intermetallic ScNi2Al3 [No. 194], neutral aluminum on the nickel site (AlNi), 48-site supercell, all Δμ = 0 relative to the elemental phases by DFT (LDA) (remark: doubtful: it includes the strain energy of another functional's geometry) -> formation energy 0.84 eV
Ni3In [P63/mmc], Nb substituting for In, 1 in 6 by DFT (PBEsol) -> electronic density of states near the Fermi level (within about 0.4 eV) 1.143 states/eV per atom, largest local magnetic moment (spin contribution) 0.000 μB
3R β-CuCNS, molybdenum replacing copper (MoCu), substitution level 1/8 by r2SCAN+rVV10 -> theoretical maximum bandgap in the neighbourhood of the Fermi energy 0.363 eV, theoretical E_LUMO − E_HOMO 0.050 eV [measured: undoped CuCNS (beta, hexagonal (rhombohedral), R3m): band gap 3.6 eV (powder, UV-visible absorption)]
Zr4Ru7Ge6 (zirconium ruthenium germanide) [No. 229], neutral ruthenium on the germanium site (RuGe), 34-site supercell, all Δμ = 0 relative to the elemental phases by hybrid DFT (HSE06) (remark: doubtful: it includes the strain energy of another functional's geometry) -> formation energy 1.85 eV
intermetallic AgCo3IrAl3 [No. 99] by DFT (r2SCAN) -> net spin moment 0.70 μB per atom
Ag2ZnSiTe4 [No. 121], boron replacing silicon (BSi), substitution level 1/5 by DFT (r2SCAN) (remark: doubtful) -> ΔE_sub 1.26 eV
intermetallic RhPd2Cu5 [No. 139], neutral rhodium on the palladium site (RhPd), 32 atoms per supercell by DFT (PBEsol) -> electronic density of states near the Fermi level (within about 0.4 eV) 0.982 states/eV per atom
CaZrP2 (calcium zirconium phosphide), (11-20) film, ~9 Å thick, indexed on the ordered crystal's axes by optB88-vdW -> work function 3.84 eV
intermetallic Ti2PdNi2 [No. 127] by MACE-MPA-0 (machine-learned potential) -> average volume per atom 13.8 Å^3/atom
intermetallic CaMg8Rh4 [No. 139] by DFT (LDA) (remark: doubtful: the average over energy may be far from the value at the Fermi level itself, and can even change the other way) -> electronic density of states near the Fermi level (within about 0.4 eV) 0.498 states/eV per atom
intermetallic YNi2Al2 [No. 139], (100) facet, 7.9 Å thick layer by DFT (LDA) -> work function 4.13 eV
LaTaN2O [No. 26], (010) facet, 11.3 Å thick layer by MACE-MPA-0 (machine-learned potential) -> specific surface energy 1.31 J/m^2
Y4Zn3Sn [R-3m], (10-10) surface, 4.4 Å film by hybrid DFT (HSE06) -> theoretical bandgap 0.00 eV
La6CN2 [No. 2], (110) facet, 9.3 Å thick layer by DFT (PBEsol) -> theoretical bandgap 0.00 eV
V2Ti2O7 (vanadium titanium oxide) [No. 2] by HSEsol -> net spin moment 0.36 μB per atom
intermetallic Fe5Co2Pd2Ni [No. 123] by HISS (remark: doubtful: the cell isn't fully relaxed) -> electronic density of states near the Fermi level (within about 0.4 eV) 0.380 states/eV per atom, spin polarization ratio near the Fermi energy -40.27 %, largest local magnetic moment (spin contribution) 3.656 μB
Y5SbBi4 [No. 87], (100) facet, 9.8 Å thick layer by hybrid DFT (HSE06) (remark: doubtful: this k-mesh is coarse for a metal) -> CBM depth below vacuum 3.97 eV
AlNbO4 [P21212], (010) surface, 4.9 Å film by DFT (PBEsol) -> theoretical bandgap 2.59 eV
AuCu2InSn4 [P-3m1] by PET-OMAD-S (machine-learned potential) -> elastic stiffness constant C44 25.26 GPa, ν (Hill average) 0.356, polycrystalline longitudinal sound velocity 3.308 km s⁻¹, transverse wave speed c_T in a polycrystalline solid 1.565 km s⁻¹, elastic-constant Debye temperature T_D 188.5 K
intermetallic Ta4TiWMo10 [No. 65] by DFT (r2SCAN) -> average volume per atom 16.1 Å^3/atom
CeO2 (cerium oxide), (111) film, around 9 angstroms thick, outermost oxygen swapped out for selenium by DFT (r2SCAN) -> CBM depth below vacuum 6.50 eV
Co3Si (cobalt silicide) [No. 139] by DFT (r2SCAN) -> electronic density of states near the Fermi level (within about 0.2 eV) 1.066 states/eV per atom, average v_F 2.398 10⁵ m/s, spin polarization ratio near the Fermi energy -69.27 %, largest local magnetic moment (spin contribution) 1.596 μB
intermetallic NbNiAl2 [No. 119] by DFT (PBEsol) -> formation energy per atom -0.27 eV per atom
Ba3Sc2ZrO9 [P-3m1], Y substituting for Sc, 1 in 4 by SevenNet-0 (machine-learned potential) -> ΔE_sub 0.49 eV